First-principles data

According to HSE, rhombohedral V₂C (R3̄m) (constrained to the Mo₂C lattice) (remark: without LO-TO splitting) has a highest Γ-point phonon frequency of 635 1/cm.
At the r²SCAN level, hexagonal Sc₅C₃N (P6₃mc) (remark: doubtful: the gap is so narrow that the bands may be inverted) shows a m_e* of 0.98 m0.
According to PET-MAD-S 1.6 (machine-learned potential), tetragonal BaAl₂AuZn (I4mm) has an elastic stiffness constant C44 of 43.21 GPa, a polycrystalline Poisson's ratio ν (Hill average) of 0.272, a polycrystalline longitudinal elastic wave velocity v_l of 3.896 km s⁻¹, a polycrystalline transverse sound velocity of 2.180 km s⁻¹ and a Θ_D (elastic) of 255.8 K.
At the PET-OMat-S (machine-learned potential) level, orthorhombic ThTeF₂ (Pmmn) (uniaxial [001] strain of -2.4%) shows a lowest q = 0 optical phonon frequency ν_opt (minus sign if imaginary) of 55.92 1/cm.
According to GGA-PBEsol, orthorhombic Mo₂CuNi (Pmm2) (constrained to the Mo₂IrNi lattice) has a calculated energy gap of 0.00 eV.
According to GGA-PBEsol, trigonal HfTa₄NbC₆ (P3m1) has a resistivity ρ at 300 K of 21.9 μΩ-cm.
According to SG4, rhombohedral LaAlO₃ (R3̄c) ((0001) biaxial strain, ε_∥ = -4.5%, ε_⊥ = 0) has a lowest q = 0 optical phonon frequency ν_opt (minus sign if imaginary) of 180.9 1/cm, a direction-averaged optical dielectric constant of 4.867, a n_∞ (orientational average) of 2.206 and a refractive index difference n_e − n_o of 0.000. In the lab, unstrained LaAlO3 (R-3c) shows a refractive index of 2 (at 1240 nm, spectroscopic ellipsometry). In the lab, unstrained LaAlO3 (perovskite, R-3c) shows an electronic permittivity of 4.51 (single crystal, FTIR reflectivity with factorized TO-LO fit).
At the HSE12 level, monoclinic Mg₂VO₃ (C2/m) shows a volume per atom of 9.4 Å3/atom.
According to BEEF-vdW, rhombohedral La₂OCl (R3̄m) has an electronic density of states near the Fermi level (within about 0.2 eV) of 0.784 states/eV per atom, a ⟨v_F⟩ of 3.443 10⁵ m/s, a direction-averaged Drude plasma frequency of 4.107 eV, a free-carrier plasma energy in the ab plane of 4.217 eV, a c-axis Drude plasma frequency of 3.877 eV and a mean ρ_0 × λ over crystal directions of 12.66 10⁻¹⁶ Ω m².
According to r²SCAN, tetragonal ordered Hf₁.₅Ti₀.₅Rh (P4/mmm) has a c-axis resistivity–mean free path product of 26.09 10⁻¹⁶ Ω m².
According to r²SCAN, trigonal CaMgAu₂In₂ (P3̄m1) (constrained to the SrMgAu₂In₂ lattice) has a lowest q = 0 optical phonon frequency ν_opt (minus sign if imaginary) of 11.16 1/cm.
According to GFN1-xTB (tight binding), orthorhombic Ga₄PAs₂Sb (Pmm2) has a bulk modulus of 59 GPa.
At the DFT-LDA level, orthorhombic WOCl₃ (Cmcm) shows an electronic density of states near the Fermi level (within about 0.4 eV) of 0.575 states/eV per atom.
According to PET-MAD-S 1.6 (machine-learned potential), hexagonal Rb₂Ag₂SeTe (P6̄m2) (biaxial ε_∥ = -1%, (101̄0) plane) (remark: without LO-TO splitting) has a highest Γ-point phonon frequency of 160 1/cm.
According to PET-OMAD-S (machine-learned potential), orthorhombic MgCuPdAu (Pmmm) has a ΔH_f of -0.44 eV/atom.
According to PET-OMat-S (machine-learned potential), tetragonal ZrRh₂Ga (I4/mmm) (remark: without LO-TO splitting) has a highest Γ-point phonon frequency of 216 1/cm.
According to DFT-LDA, rhombohedral Pb₃SnO₆ (R3̄) (uniaxial [112̄0] strain of -1%) has a volume per atom of 13.8 Å3/atom.
At the r²SCAN level, cubic PdZn₃N (Pm3̄m) shows a ΔH_f of 0.12 eV/atom.
According to HSE, stannite Cu₂HgGeS₄ has a calculated energy gap of 1.19 eV. When Cu2HgGeS4 (high-temperature orthorhombic, Pmn21) is measured, the band gap is 1.6 eV.
According to GGA-PBEsol, BaNiZn (P-6m2) has a bulk modulus of 48 GPa.
At the r²SCAN level, Cu3Ni3Sn2 (Fmmm) (+3% biaxial strain in the (100) plane, other dimensions held) shows a lowest q = 0 optical phonon frequency ν_opt (minus sign if imaginary) of 40.02 1/cm.
According to HSE, monoclinic ScFePt₂ (C2/m) has a volume per atom of 15.6 Å3/atom.
At the SevenNet-l3i5 (machine-learned potential) level, orthorhombic Ba₂SbAsO₇ (Imma) shows a ΔH_f of -1.90 eV/atom.
According to sX-LDA, rhombohedral H₄SnNCl₃ (R3) has a calculated energy gap of 1.93 eV.
According to GGA-PBEsol, rhombohedral ordered Mg₀.₈Zn₀.₂S (R3m) has a m_e* of 0.23 m0.
At the r²SCAN level, Hg2Cd3S3Te2 (R3m) shows a volume per atom of 29.3 Å3/atom.
According to SCAN+rVV10, Ba4SiGeTe8 (Pm) has an energy relative to the composition-weighted average of Ba₂SiTe₄ and Ba₂GeTe₄ in their P21/m forms of 0.638 meV per atom.
According to PET-OMat-S+D3(BJ) (machine-learned potential), trigonal ScSiTe₃ (P3̄1m) has a bulk modulus of 28 GPa.
According to HSE, tetragonal Sc₄HfTaCo₆ (I4/mmm) has an electronic density of states near the Fermi level (within about 0.4 eV) of 0.325 states/eV per atom, an electron spin polarization in an energy window around E_F of 35.84 % and a largest single-site spin moment (m_max) of 1.581 Bohr magnetons.
According to HSE, rhombohedral ReB₂ (R3̄m) (biaxial ε_∥ = +1.6%, (101̄0) plane) has a lowest q = 0 optical phonon frequency ν_opt (minus sign if imaginary) of 67.64 1/cm.
At the MACE-MPA-0 (machine-learned potential) level, tetragonal Y₂ZrP₃ (I4/mmm) shows a lowest q = 0 optical phonon frequency ν_opt (minus sign if imaginary) of 96.33 1/cm.
According to r²SCAN+D3(BJ), BiSbS3 (Pmn21) has a volume per atom of 24.9 Å3/atom.